* CrSiTe3 (chromium silicon telluride), 2D form, biaxially strained in plane by +1%: PBE IP 5.1 eV
* VTi2ZrS8 (No. 10): PBEsol mean distance d_avg of the 6 nearest atoms from the Zr site 2.516 Å
* high-temperature clinoenstatite (magnesium metasilicate) (No. 15): PBE heat of formation -2.8 eV atom⁻¹; vs observed: MgSiO3 (α1): formation enthalpy -1548.9 kJ/mol (298 K)
* Co2Mn2N (No. 65): PBE V/N 10 Å3/atom
* NiPt2TiSi4 (No. 6), uniaxial strain ∥ [010]: +2%: r2SCAN density of states N(E) averaged over approximately EF ± 0.2 eV 0.498 states/eV per atom
* Fe4ZrSr (No. 216), pressure: 4 GPa: PBE unit-cell edge length a 7.213 Å, density 7.120 g/cm^3, average nearest-neighbor distance ⟨dNN⟩ 2.689 Å, minimum first-shell distance around Sr 2.991 Å, maximum first-shell bond length around strontium 3.123 Å
* Sn2GeSi (I212121): PET-OMat-S (machine-learned potential) modulus of rigidity (Hill average) 30.71 GPa, E_Hill 76.00 GPa
* 2H-aluminium phosphide, pressure: 1.5 GPa: GW (G₀W₀@LDA) computed band-gap energy 2.8 eV; vs observed: AlP (phase not stated) at ambient pressure: band gap 2.45 eV (approximate)
* Ga2CaC2 (No. 10): r2SCAN (remark: doubtful) unit-cell parameter c 5.551 Å, average nearest-neighbor distance ⟨dNN⟩ 2.109 Å
* GaInS2, 2D form, lattice parameters set to InGaSe2 values: PBE computed band-gap energy 1.0 eV
* In3PdNi2 (No. 65), pressure: 12 GPa: PBEsol density of states N(E) averaged over approximately EF ± 0.2 eV 0.447 states/eV per atom
* ReW7 (No. 12): GFN1-xTB (tight binding) incompressibility 258 GPa
* Ge5SSe2Te2 (No. 1), ordered, space group Cm, 40% unlike pairs: r2SCAN E − E(Cm order, 0% unlike pairs) 0.507 meV per atom
* ZrAl (No. 187): PBE+SOC (remark: doubtful) average vF 3.397 10⁵ m/s
* NbZrO4 (No. 115): MACE-MPA-0 (machine-learned potential) lowest q = 0 optical phonon frequency ν_opt (minus sign if imaginary) 39.66 cm⁻¹
* HfTiO4 (hafnium titanate) (No. 14), uniaxial strain ∥ [100]: -1%: PET-MAD-S 1.6 (machine-learned potential) (remark: without LO-TO splitting) ω_max(Γ) 799 cm⁻¹
* Bi2AlGa (No. 115), uniaxial strain ∥ [001]: +2%: PBE strain energy 1.454 meV per atom, stress along the uniaxial loading direction (positive for tension) 0.654 GPa
* CoAgSi2 (Pmc21), -3% biaxial strain in the (100) plane: r2SCAN density of states N(E) averaged over approximately EF ± 0.2 eV 0.329 states/eV per atom
* Ag2ZnSiSe4 (I-4), +2% uniaxial strain along [100]: PBE V/N 25 Å3/atom
* ZnHgCd2S4 (No. 156), uniaxial strain ∥ [11-20]: -3%: Stillinger-Weber (force field) V/N 23 Å3/atom
* Sn2PbCaO6 (No. 38): MACE-MPA-0 (machine-learned potential) V/N 14 Å3/atom
* Ni2La2BaO7 (No. 139): PBE+U magnetic moment 0.2 Bohr magnetons per atom
* PtNi (No. 166): PBEsol density of states N(E) averaged over approximately EF ± 0.2 eV 1.480 states/eV per atom, average vF 3.329 10⁵ m/s, spin polarization P close to the Fermi level -63.40 %, maximum site-projected spin moment 0.791 μ_B; vs observed: Ni0.5Pt0.5 (alloy, Fm-3m): ordered moment 0.28 μB (for Ni, magnetic diffuse neutron scattering)
* Ga2InSc3N6 (No. 8), biaxially strained by -1.5% in the (001) plane: MACE-MPA-0 (machine-learned potential) V/N 11 Å3/atom